## monoclinic CdMn2O3 [C2/m, monoclinic], no spin
DFT (LDA) results
density of states within about 0.4 eV of the Fermi level: 1.054 states/eV per atom

## trigonal GaN3ScY [P3m1, trigonal]
SevenNet-l3i5 (machine-learned potential) results
shear modulus (Hill average): 74.60 GPa
Young's modulus (Hill average): 197.5 GPa
elastic constant C11: 305.5 GPa
elastic constant C12: 145.4 GPa
elastic constant C13: 108.9 GPa
elastic constant C33: 342.1 GPa

## tetragonal Nb4SiW [P4/mcc, tetragonal]
DFT-PBEsol results
density of states within about 0.4 eV of the Fermi level: 1.036 states/eV per atom

## ScSbSeTe2, sheet, +1% uniaxial strain along a shortest lattice vector
DFT-PBE results
mean distance to the nearest neighbour: 2.905 Å
height between the outermost atoms: 6.867 Å
shortest distance from Sb to its first shell of neighbours: 2.962 Å
longest distance from Sb to its first shell of neighbours: 3.076 Å
transverse strain in the plane: -0.245 %

## rhombohedral GaPt8SbSc2 [R3m, rhombohedral]
DFT-r2SCAN results
density of states within about 0.4 eV of the Fermi level: 0.420 states/eV per atom

## monoclinic Cl8HfSn [P2, monoclinic]
DFT-PBE results
remark: doubtful
hole mass (harmonic mean over directions): 2.435 m_e

## tetragonal ordered Ni3Ge0.5Si0.5 [P4/mmm, tetragonal], -2% biaxial strain in the (001) plane
PET-OMAD-S (machine-learned potential) results
volume: 10 Å³ per atom

## rhombohedral Sb [R-3m], +1% biaxial strain in the (0001) plane
DFT-PBE results
lowest optical phonon at the zone centre (negative if imaginary): 99.84 cm⁻¹

## hexagonal silica (SiO2) [P6_522, hexagonal], +1.5% uniaxial strain along [0001]
DFT-r2SCAN results
remark: without LO-TO splitting
top optical phonon: 1258 cm⁻¹
experimental value: unstrained SiO2 (rutile (stishovite), P42/mnm): highest zone-centre phonon = 967 cm⁻¹ (Raman scattering)

## hexagonal Al4As3B4N4P [P-6m2, hexagonal]
PBEsol+D3 results
theoretical band gap: 0.0 eV

## beta-NOTa, -2.4% uniaxial strain along [001]
DFT-r2SCAN results
longest distance from Ta to its first shell of neighbours: 2.150 Å
mean transverse strain: 0.568 %

## monoclinic Al2GaInO8Zn2 [Pm, monoclinic]
MACE-MPA-0 (machine-learned potential) results
lowest optical phonon at the zone centre (negative if imaginary): 90.89 cm⁻¹

## rhombohedral Ge4Se4Sn3Te3 [R3m, rhombohedral]
SevenNet-0 (machine-learned potential) results
bulk modulus: 34 GPa

## tetragonal Al4CaPbS8 [P422, tetragonal]
PET-MAD-S 1.6 (machine-learned potential) results
energy of formation: -1.4 eV per atom

## rhombohedral ordered Sn0.2Si0.8C [R3m, rhombohedral], +0.75% biaxial strain in the (10-10) plane
DFT-PBEsol results
theoretical band gap: 0.6 eV

## titanium dioxide-II [Pbcn, orthorhombic], -0.8% uniaxial strain along [001]
LAK results
hole mass (harmonic mean over directions): 1.171 m_e
energy relative to the unstrained cell: 0.876 meV/atom
uniaxial stress, positive in tension: -2.444 GPa
experimental value: unstrained TiO2 (anatase, I41/amd): hole mass = 0.8 m_e

## tetragonal ordered Hf0.75Ti0.25O2 [I-42m, tetragonal]
AM05 results
theoretical band gap: 3.4 eV

## FeB-type YNi [Pnma]
PET-OMAD-S (machine-learned potential) results
volume: 19 Å³ per atom
experimental value: volume = 20.34 Å³/atom (diffraction)

## tetragonal SZO (SrZrO3) [P4mm, tetragonal]
LAK results
volume: 15 Å³ per atom
experimental value: SrZrO3 (Pnma): volume = 13.79 Å³/atom (diffraction)

## hexagonal Ag3Sb [P-6m2, hexagonal], +1% biaxial strain in the (0001) plane
DFT-PBEsol results
energy relative to the unstrained cell: 1.204 meV/atom
mean in-plane stress, positive in tension: 1.083 GPa

## TiTaAlC [P-3m1], -1.5% biaxial strain in the (0001) plane
DFT-PBEsol results
volume: 14 Å³ per atom

## TiMoSi4 [F222], -1% uniaxial strain along [100]
DFT-PBEsol results
lattice constant a: 4.606 Å
lattice constant b: 8.190 Å
lattice constant c: 8.540 Å
density: 5.282 g/cm³
mean distance to the nearest neighbour: 2.502 Å
shortest distance from Ti to its first shell of neighbours: 2.534 Å

## Mo4S3Se5 [P3m1], -1.6% biaxial strain in the (0001) plane
GFN1-xTB (tight binding) results
remark: doubtful: it relaxed to a cell whose proportions differ from the given one's by over 8%
energy relative to the unstrained cell: 5.248 meV/atom
mean in-plane stress, positive in tension: -2.782 GPa

## cubic CsPbF3 [Pm-3m], +1.5% biaxial strain in the (001) plane
DFT-PBE results
volume: 24 Å³ per atom
experimental value: unstrained CsPbF3 (Pm-3m): volume = 22.12 Å³/atom (diffraction)